Calculations on YLaSeS (R3m, #160) with r2SCAN meta-GGA yield a formation energy of -2.3 eV per atom. With r2SCAN meta-GGA, we obtain for Zn₃Pt₂Ir (Cmmm, #65) a formation energy of -0.5 eV per atom. With r2SCAN+U, we obtain for Zn₉Mn₃P₈O₃₂ (P-1, #2) a formation energy of -2.3 eV per atom. Calculations on Sr₃H₅Cl (Cmcm, #63) with r2SCAN meta-GGA yield a formation energy of -1.0 eV per atom. With r2SCAN+rVV10, we obtain for Ba4PBr2Cl (P2/m) a formation energy of -2.0 eV per atom. With r2SCAN meta-GGA, we obtain for Pu₃Fe₂N₆ (I4/mmm, #139) a formation energy of -1.0 eV per atom. With r2SCAN meta-GGA, we obtain for Pd₄Ca₂Ge₃ (Cmce, #64) a formation energy of -0.7 eV per atom. With r2SCAN+U, we obtain for RbScPuBr6 (P-31c) a formation energy of -2.0 eV per atom. With r2SCAN+rVV10, we obtain for (N₂H₆)(C₂O₂N₈) (P-1, #2) a formation energy of 0.0 eV per atom. Experimentally, it has a formation enthalpy of 0.2206 eV/atom (oxygen bomb combustion calorimetry). With r2SCAN meta-GGA, we obtain for Ru₂LaSb₂ (P4/nmm, #129) a formation energy of -0.6 eV per atom. With r2SCAN meta-GGA, we obtain for InBa₂TeO₆ (Fm-3m, #225) a formation energy of -2.2 eV per atom. With r2SCAN meta-GGA, we obtain for IrAgLi₂F₈ (Cmmm, #65) a formation energy of -2.1 eV per atom.